Calculated properties

DFT-r2SCAN gives GeSi3O8 (space group C2) (+2.4% biaxial strain in the (001) plane, other dimensions held) a calculated minimum direct band gap of 5.473 eV. DFT-PBEsol gives Li3AgH4 (space group R-3m, no. 166) a formation enthalpy of -0.26 eV atom⁻¹. PET-OMAD-S (machine-learned potential) predicts that LiPt6Cd (space group P4/mmm, no. 123) has a bulk modulus B of 202 GPa. rev-vdW-DF2 gives CsSnBrI2 perovskite (space group P4/mmm) (+0.75% biaxial strain in the (001) plane) a volume of 47.0 Å3/atom. DFT-PBEsol gives TiCl2 (space group Fm-3m, no. 225) a net magnetization of 0.67 μ_B/atom. PBE+D3(BJ) gives V2TaAsS6 (space group Cm, no. 8) a volume of 18.6 Å3/atom. CHGNet 0.3.0 (machine-learned potential) gives RhPt2 (space group P-3m1, no. 164) (+2.25% biaxial strain parallel to (0001), zero out-of-plane strain) an energy relative to the unstrained structure of 21.22 meV/atom and an average in-plane normal stress (+ tensile, − compressive) of 9.533 GPa. PET-OMat-S (machine-learned potential) gives CdNiTe2 (space group R-3m, no. 166) a volume of 23.4 Å3/atom. PET-OMat-S (machine-learned potential) predicts that orthorhombic Bi2Se3 has a volume of 30.3 Å3/atom. In experiments on it, the volume is 28.11 Å³/atom (diffraction). DFT-PBE gives LiNbO3 (space group R3, no. 146) (R3 ordered phase, 43% dissimilar pairs) (remark: doubtful: it includes the strain energy of another functional's geometry) a formation enthalpy of -2.47 eV atom⁻¹. In experiments on LiNbO3 (R3c), the formation enthalpy is -1338 kJ/mol, or -2.774 eV/atom. DFT-PBE predicts that Ag5NiSn2 (space group Pmm2, no. 25) has a D_calc of 9.482 g/cm³, an avg. NN distance rNN of 2.854 Å, a unit-cell edge length a of 4.705 Å, a cell length b of 5.900 Å, a length of lattice vector c of 5.270 Å and a ⟨d⟩ from the Ni site to its 12 NNs of 2.936 Å. DFT-PBEsol gives Mn9InGa2 (space group P-62m, no. 189) ((0001) biaxial strain, ε = -1%) (remark: doubtful) an electronic DOS in a window of about ±0.4 eV centered on the Fermi energy of 1.074 states/eV per atom, a spin polarization near EF of -12.98 %, a largest atomic spin magnetic moment of 0.955 Bohr magnetons, an energy relative to the unstrained structure of 2.954 meV/atom and an average in-plane normal stress (+ tensile, − compressive) of -4.277 GPa. DFT-PBEsol gives Mg2TiSiO6 (space group R3, no. 146) a calculated minimum direct band gap of 3.538 eV. rVV10 gives HfGeTi2O8 (space group Pmm2, no. 25) (-3% biaxial strain parallel to (001), zero out-of-plane strain) a hole effective mass mh* harmonically averaged over directions of 2.042 mₑ, an energy relative to the unstrained structure of 29.64 meV/atom and an average in-plane normal stress (+ tensile, − compressive) of -14.78 GPa. DFT-r2SCAN predicts that B3N2Sb (space group P3m1, no. 156) has a volume of 10.3 Å3/atom. DFT-PBEsol predicts that L12 ScIn3 ((001) biaxial strain, ε = -2%) has an electronic DOS in a window of about ±0.2 eV centered on the Fermi energy of 0.488 states/eV per atom, a Fermi-surface average of vF of 5.808 10⁵ m/s, an energy relative to the unstrained structure of 7.904 meV/atom and an average in-plane normal stress (+ tensile, − compressive) of -2.538 GPa. DFT-PBE gives MgCdW2O8 (space group P2) a ⟨d⟩ from the Cd site to its 6 NNs of 2.290 Å. DFT-r2SCAN gives ordered Ba0.5Sr0.5HfO3 (space group P4/mmm, no. 123) ((001) biaxial strain, ε = +1.6%) a volume of 14.5 Å3/atom. DFT (LDA) gives ordered In0.75Ga0.25Se0.5S0.5 (space group P3m1, no. 156) a calculated minimum direct band gap of 0.354 eV. PET-OMAD-S (machine-learned potential) predicts that SnSe (space group F-43m, no. 216) has a formation enthalpy of -0.13 eV atom⁻¹. In experiments on SnSe (Pnma), the formation enthalpy is -88.6 kJ/mol. SevenNet-l3i5 (machine-learned potential) gives Zr3CN2 (space group C2/m, no. 12) (+2% uniaxial strain parallel to [100]) a volume of 12.7 Å3/atom. DFT (LDA) gives MnPtGe (space group P63/mmc, no. 194) (ferromagnetically ordered) an electronic DOS in a window of about ±0.4 eV centered on the Fermi energy of 0.668 states/eV per atom, a spin polarization near EF of -21.35 % and a largest atomic spin magnetic moment of 3.330 Bohr magnetons. DFT-PBE gives In4Al3P3As4 (space group R3m, no. 160) (+1% biaxial strain parallel to (0001), zero out-of-plane strain) an energy relative to the unstrained structure of 2.353 meV/atom and an average in-plane normal stress (+ tensile, − compressive) of 1.421 GPa. WC predicts that AgBeP (space group P4/nmm, no. 129) has a calculated VBM–CBM gap of 0.00 eV.